Calculated properties

copper indium ditelluride (C2/m, monoclinic) by PET-MAD-S 1.6 (machine-learned potential) -> Voigt–Reuss–Hill shear modulus 18.57 GPa, E_Hill 50.13 GPa, Hill-averaged Poisson ratio 0.349, aggregate compressional wave velocity VP 3.324 km/s, polycrystalline transverse sound velocity 1.599 km/s, Debye temperature from elastic constants 183.6 K [experiment: CuInTe2 (I-42d): longitudinal speed of sound 3.516 km/s (polycrystal, 295 K, ultrasonic pulse-echo), transverse speed of sound 1.85 km/s (at room temperature, by ultrasonic pulse-echo, on a polycrystal), Debye temperature 191.4 K (T to 0 K limit); CuInTe2 (chalcopyrite, I-42d): Young's modulus 64 GPa (ultrasound); CuInTe2 (I-42d): Poisson's ratio 0.313]
ZrWS₄ (Pc, monoclinic) by PET-MAD-S 1.6 (machine-learned potential) -> Voigt–Reuss–Hill shear modulus 37.72 GPa, E_Hill 101.3 GPa, Hill-averaged Poisson ratio 0.343, aggregate compressional wave velocity VP 5.203 km/s, polycrystalline transverse sound velocity 2.542 km/s, Debye temperature from elastic constants 317.9 K
titanium orthosilicate (F4̄3m, cubic) by r2SCAN -> Voigt–Reuss–Hill shear modulus 27.68 GPa, E_Hill 77.19 GPa, c11 145.9 GPa, c12 109.4 GPa, c44 36.60 GPa
tungsten monophosphide (P6̄m2, hexagonal) by PET-OMat-S (machine-learned potential) -> Voigt–Reuss–Hill shear modulus 145.5 GPa, E_Hill 361.0 GPa, c11 363.4 GPa, c12 123.6 GPa, c13 154.7 GPa, c33 543.8 GPa
HfWN2 (P-3m1) by MACE-MPA-0 (machine-learned potential) -> Voigt–Reuss–Hill shear modulus 108.7 GPa, E_Hill 285.3 GPa, c11 355.9 GPa, c12 155.9 GPa, c13 206.7 GPa, c33 475.7 GPa
Rb₂LiRhF₆ (P3̄m1, trigonal) by PET-MAD-S 1.6 (machine-learned potential) -> Voigt–Reuss–Hill shear modulus 11.14 GPa, E_Hill 29.72 GPa, c11 54.59 GPa, c12 20.10 GPa, c13 10.90 GPa, c33 75.32 GPa
wurtzite AlSb (P63mc) by SevenNet-0 (machine-learned potential) -> Voigt–Reuss–Hill shear modulus 17.52 GPa, E_Hill 47.10 GPa, c11 74.06 GPa, c12 39.95 GPa, c13 36.03 GPa, c33 79.92 GPa [experiment: AlSb (F-43m): shear modulus 31.9 GPa; AlSb (zincblende, F-43m): Young's modulus 79.4 GPa (isotropic polycrystal average)]
IrCu (P6̄m2, hexagonal) by SevenNet-0 (machine-learned potential) -> Voigt–Reuss–Hill shear modulus 68.38 GPa, E_Hill 188.8 GPa, c11 405.0 GPa, c12 272.7 GPa, c13 177.2 GPa, c33 337.8 GPa